{"formula": "VSiO3", "sg": "R-3, #148", "case": "temperature: 300", "xc": "HSE06", "share of the heat-carrying phonons' scattering that is by four-phonon collisions at 300 K by the Boltzmann equation in HSE06 [%]": 2.0, "free path beyond which half of the heat is carried at 300 K by the Boltzmann equation in HSE06 [nm]": 77.1}
{"formula": "SnNa4GeBr2Cl6", "sg": "Pm, #6", "xc": "r2SCAN+rVV10", "energy of formation [eV/atom]": -1.57}
{"formula": "Mg3N2", "sg": "P-3m1", "case": "temperature: 300", "xc": "Boltzmann equation in r2SCAN", "mean width of the phonons, as a share of their frequency, in r2SCAN at 300 K [%]": 10.9}
{"formula": "Tb2OBr3(001) surface", "sg": "C2/m, #12", "xc": "r2SCAN+rVV10", "surface energy [J/m2]": 0.22}
{"formula": "Cu3SiO4", "sg": "I-42m", "xc": "r2SCAN+U", "theoretical least direct gap [eV]": 0.41}
{"formula": "SnSr3Te4", "sg": "Pm-3m, #221", "xc": "r2SCAN+rVV10", "density [g/cm³]": 5.16, "energy above competing phases [meV/atom]": 22, "cohesive energy [eV/atom]": 3.99}
{"formula": "Na2KPO4", "sg": "Pna21, #33", "xc": "r²SCAN", "Young's modulus [GPa]": 55}
{"formula": "Al7CuSc3Ge", "sg": "Pmmm, #47", "xc": "r²SCAN", "volume [Å³/atom]": 16.6}
{"formula": "ZrSeS", "sg": "P3m1, #156", "xc": "r2SCAN+rVV10", "density [g/cm³]": 4.62, "energy above competing phases [meV/atom]": 0, "cohesive energy [eV/atom]": 5.60}
{"formula": "MnCrV2Si(01-15) surface", "sg": "R3m, #160", "xc": "r²SCAN", "remark": "may be polar", "surface energy [J/m2]": 2.61}
{"formula": "La3BiThO4Te", "sg": "P4/nmm", "case": "temperature: 300", "xc": "r²SCAN", "lattice thermal conductivity in its best direction at 300 K by the Boltzmann equation in r2SCAN [W/(m K)]": 7.72, "mean lattice thermal conductivity with one isotope of each element at 300 K by the Boltzmann equation in r2SCAN [W/(m K)]": 5.85, "share of the heat-carrying phonons' scattering that is by four-phonon collisions at 300 K by the Boltzmann equation in r2SCAN [%]": 8.6, "free path beyond which half of the heat is carried at 300 K by the Boltzmann equation in r2SCAN [nm]": 21.1, "lattice thermal conductivity along a at 300 K by the Boltzmann equation in r2SCAN [W/(m K)]": 7.72, "lattice thermal conductivity along b at 300 K by the Boltzmann equation in r2SCAN [W/(m K)]": 7.72}
{"formula": "PrBO3", "sg": "Pnma, #62", "xc": "HSE06", "remark": "4f levels left out", "theoretical band gap [eV]": 6.35}
{"formula": "AlSi2C2N", "sg": "P63mc", "case": "(10-10) surface", "xc": "r²SCAN", "surface energy [J/m2]": 2.59}
{"formula": "VCuF4", "sg": "P21/c, #14", "xc": "r²SCAN", "volume [Å³/atom]": 11.4}
{"formula": "orthorhombic AlYO3", "xc": "r²SCAN", "share of the positive part of the expansion at 300 K that modes with a negative Grüneisen parameter cancel, by r2SCAN [%]": 0.00, "mean linear thermal expansion at 300 K in the full quasi-harmonic approximation by r2SCAN [10⁻⁶/K]": 7.1, "experiment": "linear thermal expansion coefficient 8.2 10⁻⁶/K"}
{"formula": "TaHfN", "sg": "P3m1, #156", "case": "spin-orbit: if heavy", "xc": "Ziman's formula (on r2SCAN's electron-phonon coupling, with PBEsol's spin-orbit correction)", "rise of the phonon-limited resistivity with temperature at 300 K in r2SCAN, with any correction for spin-orbit coupling [% per K]": 0.416}
{"formula": "Sn3CuNi2Zr3", "sg": "P3m1, #156", "xc": "r²SCAN", "volume [Å³/atom]": 19.3}
{"formula": "lutetium aluminum garnet (Al5Lu3O12)", "xc": "r²SCAN", "bulk modulus [GPa]": 194, "experiment": "bulk modulus 189 GPa (single crystal, from single-crystal elastic constants)"}
{"formula": "Zn2Si5O12", "sg": "P21, #4", "xc": "r2SCAN, of the electrons alone, at long wavelengths", "birefringence": 0.018, "refractive index": 1.565}
{"formula": "InAg2BSe4", "sg": "I-4, #82", "xc": "r²SCAN", "theoretical band gap [eV]": 0.94}
{"formula": "MnBi2O4", "sg": "P21/c, #14", "xc": "r2SCAN+U", "density [g/cm³]": 7.82, "energy above competing phases [meV/atom]": 16}
{"formula": "OsHoB2", "sg": "Pnma, #62", "xc": "r²SCAN", "remark": "4f moments left out", "net moment [μB/atom]": 0.00}
{"formula": "Cr2Ta(311) surface", "sg": "Fd-3m, #227", "case": "NM calculation", "xc": "LDA", "surface energy [J/m2]": 3.67}
{"formula": "Ti2O3", "sg": "C2/m, #12", "xc": "r²SCAN", "energy of formation [eV/atom]": -3.11, "experiment": "Ti2O3 (R-3c): formation enthalpy -1520 kJ/mol, or -3.151 eV/atom (298 K)"}
{"formula": "Be6NiCo2", "sg": "P-62m, #189", "xc": "r²SCAN", "largest atomic moment [μB]": 1.25, "magnetisation [T]": 0.00, "size of the spin polarisation at Fermi level [%]": 0.00, "lead of parallel spins over the best other order [meV per magnetic atom]": -20}
{"formula": "Pd16Se7", "sg": "I-43m", "xc": "r²SCAN", "net moment [μB/atom]": 0.00}
{"formula": "KNaPb2Mg2In2Se8", "sg": "C2/m", "xc": "r²SCAN", "volume [Å³/atom]": 25.1}
{"formula": "AuAgAs2Te2", "sg": "C2, #5", "xc": "perturbation theory (r2SCAN)", "electronic permittivity, as AMSET was given it": 23.9}
{"formula": "Ni4Co3Fe", "sg": "P4/mmm, #123", "xc": "r²SCAN", "shear modulus [GPa]": 89, "Young's modulus [GPa]": 235}
{"formula": "Nb5O8F7", "sg": "C2/m, #12", "xc": "r2SCAN+rVV10", "energy of formation [eV/atom]": -3.13}
{"formula": "Fe2GdLaO6", "sg": "Pm, #6", "xc": "r²SCAN", "energy of formation [eV/atom]": -2.64}
{"formula": "Ta2BN", "sg": "Cmcm, #63", "xc": "r²SCAN", "density [g/cm³]": 14.73, "energy above competing phases [meV/atom]": 101, "cohesive energy [eV/atom]": 7.74, "states at Fermi level [per eV per atom]": 0.23}